{"compound": "BiTaO4 (bismuth orthotantalate)", "space_group": "P-1, No. 2", "method": "HSE06", "computed E_g^dir [eV]": 4.21, "computed band gap in the presence of spin-orbit coupling [eV]": 3.80, "computed E_g^dir (with SOC) [eV]": 3.82, "measured": "band gap 2.77 eV (powder, UV-visible diffuse reflectance)"}
{"compound": "Cl6 Na2 Tl1 Y1", "space_group": "R-3, No. 148", "method": "HSE06", "computed E_g^dir [eV]": 5.52, "computed band gap in the presence of spin-orbit coupling [eV]": 5.10, "computed E_g^dir (with SOC) [eV]": 5.10}
{"compound": "Sr2Ni(BO3)2", "space_group": "C2/m", "method": "HSE06", "computed E_g^dir [eV]": 5.45}
{"compound": "S4 Si1 Sn2", "space_group": "P21/m, No. 11", "method": "HSE06", "computed E_g^dir [eV]": 2.43, "computed band gap in the presence of spin-orbit coupling [eV]": 1.95, "computed E_g^dir (with SOC) [eV]": 2.39, "measured": "S4 Si1 Sn2 (monoclinic, P21/c): band gap 2.0 eV"}